First-principles data

Compound & Symmetry & Case & lab value & Functional & Remark & Result \\
\hline
Sn₂Ge₂HfSi₃O₁₆ & Pmm2 & - & - & DFT-HSE06 & doubtful: it includes the strain energy of another functional's geometry & SnGeSi₂O₈–SnGeHf₂O₈ mixing energy (Imm2 endmembers as reference) 44.88 meV per atom \\
ordered Ga₀.₅Al₂.₅N₂As & P3m1 & C at the N position (site 1 of 4), 1/16 substitution & - & MACE-MPA-0 (machine-learned potential) & - & substitutional energy 2.64 eV \\
Fe2Ni & P-3m1 & (0001) surface, 9.7 Å film & - & DFT-PBEsol & - & work function Φ 4.09 eV \\
Ca₃Au & Pnma & (010) face, t_film = 9.7 Å & - & DFT (LDA) & - & work function Φ 2.79 eV \\
RuAl2N3 & Pmmn & - & - & PET-OMAD-S (machine-learned potential) & - & formation energy -0.67 eV atom⁻¹ \\
Cd2SSe & P3m1 & (11-20) surface, 8.4 Å film & - & HSE06@PBE & - & theoretical band gap 2.59 eV \\
ordered Sn₁.₅Ge₀.₅C & P3m1 & (11-20) face, t_film = 5.6 Å & - & DFT-PBEsol & - & surface energy σ 0.71 J/m^2 \\
AuIn₂ & P4/nmm & (100) face, t_film = 5.3 Å & bulk AuIn2 (Fm-3m): band gap 0 eV (a metal, no gap) & DFT-PBE & - & theoretical band gap 0.00 eV \\
SiC & I-4m2 & In at the Si position, -1.2% (001) epitaxial strain, dopant fraction 1/16 & undoped SiC (4H, P63mc): band gap 3.2 eV (indirect) & DFT-HSE06 & - & theoretical maximum gap around the Fermi energy 1.825 eV; theoretical gap between the highest occupied and lowest unoccupied levels 0.000 eV \\
MoVS₂Te₂ & P3m1 & - & - & DFT (LDA) & - & electronic density of states near the Fermi level (within about 0.4 eV) 0.372 states/eV per atom; DOS spin polarization near EF -23.00 %; highest spin moment of any atom 0.788 Bohr magnetons \\
ordered Zn₀.₅Cd₀.₅Al₂O₄ & F-43m & neutral vacant Al site, 28 atoms per supercell & - & DFT (LDA) & doubtful & total magnetization of the cell 3 Bohr magnetons \\
TiO₂(B) & - & - & TiO2 (phase not stated): formation enthalpy -944 kJ/mol (298 K) & DFT-PBEsol & - & formation energy -3.11 eV atom⁻¹ \\
W₂MoSi₆ & - & (001)-oriented film, ~10 Å slab cut parallel to the {100} planes of the tetragonal parent structure & - & DFT (LDA) & - & work function Φ 5.13 eV \\
vacancy-ordered double perovskite Cs₂PtBr₆ & - & - & optical gap 1.88 eV (powder) & TPSS & - & theoretical maximum gap around the Fermi energy 1.515 eV; theoretical gap between the highest occupied and lowest unoccupied levels 1.515 eV \\
ordered In₀.₅Al₀.₅Sb & P3m1 & (11-20) face, t_film = 4.5 Å & - & DFT-PBEsol & - & ionization energy 5.23 eV \\
AuZnGa & - & (10-10)-oriented film, thickness ≈ 12 Å, indices referred to the ordered cell, Ag substituted for the outermost Au & - & DFT-r2SCAN & - & electronic density of states near the Fermi level (within about 0.2 eV) 0.322 states/eV per atom \\